First-principles data

crystal  space group  case  method  cell volume per atom [Å³/atom]  experiment
LuSeO3F  P-1  -1.5% biaxial strain in the (001) plane  PET-OMat-S (machine-learned potential)  15.5  -
SnGeO2  Pc  +0.5% biaxial strain in the (010) plane  rev-vdW-DF2  17.9  -
Ti3Mo4  I4/mmm  -0.8% biaxial strain in the (001) plane  PET-MAD-S 1.6 (machine-learned potential)  16.1  -
Ni3P2  P-4m2  +1% uniaxial strain along [100]  PBEsol  11.9  -
V4CrS4  I4/m  -  PBEsol  13.4  -
Mg2PtO4  Cmmm  -  MACE-MPA-0 (machine-learned potential)  11.5  -
In4P2AsSb  Pmm2  -  LDA  27.7  -
C16H10HgN4S4  C2  -2.4% biaxial strain in the (001) plane  HSE06+D3  12.4  unstrained C16H10HgN4S4 (C2): volume 12.51 Å³/atom (105 K, diffraction)
NiAs-type NbS  -  -0.75% uniaxial strain along [11-20]  MACE-MPA-0 (machine-learned potential)  15.7  unstrained NbS (P63/mmc): volume 15.42 Å³/atom (diffraction)
Zr3CN2  P-6m2  -  PET-OMat-S (machine-learned potential)  12.5  -
SrPtGa  P2_13  -  BEEF-vdW  26.4  -
Cu2In  C2/m  -  r2SCAN-L  15.3  -
V2Pt3S4Se6  P3m1  -  r2SCAN+D3(BJ)  20.0  -
CrCo  Pnma  at 10 GPa  MEAM (force field)  10.8  -
SiGe5N8  Pm  -  r2SCAN  12.0  -
Pb2CdZnSe4  Pm  -  PET-MAD-S 1.6 (machine-learned potential)  31.6  -
Ga4AlInN6  Cmmm  +1.6% uniaxial strain along [001]  rev-vdW-DF2  10.3  -
NbMo6  R-3m  -1.2% biaxial strain in the (0001) plane  MACE-MPA-0 (machine-learned potential)  15.9  -
HfTiIr4Zn2  I-4m2  -  PBEsol  14.6  -
Sr3PbHf2O9  P-3m1  -  SCAN  14.2  -
Y2FeAu  P4/mmm  -0.75% biaxial strain in the (001) plane  PBEsol  20.1  -
CdZnSSe  R3m  -  HSE06  24.3  -
Cr2TaNbC4  P2/m  -  r2SCAN  10.2  -
Mn5Co6Ge  Immm  -2% uniaxial strain along [001]  r2SCAN  11.4  -
In3PAs2  Immm  -  HSE06  22.1  -
InGaBi2  I-42d  +2.4% biaxial strain in the (001) plane  PBEsol  35.1  -
UNiP2  P4/nmm  +0.5% biaxial strain in the (001) plane  PBEsol  15.3  -
kesterite Cu2ZnSiS4  I-4  -  PET-MAD-S 1.6 (machine-learned potential)  17.9  Cu2ZnSiS4 (Pmn21): volume 18.26 Å³/atom (296 K, diffraction)
Ti2Te3  R-3  -3% biaxial strain in the (10-10) plane  PBEsol  22.9  -
InGaMgS4  R3m  -  HSE06  21.5  -
Au3Pd  I4/mmm  -  EAM (force field)  16.4  -
YZn2AlGa  Pma2  -  PET-OMat-S (machine-learned potential)  18.5  -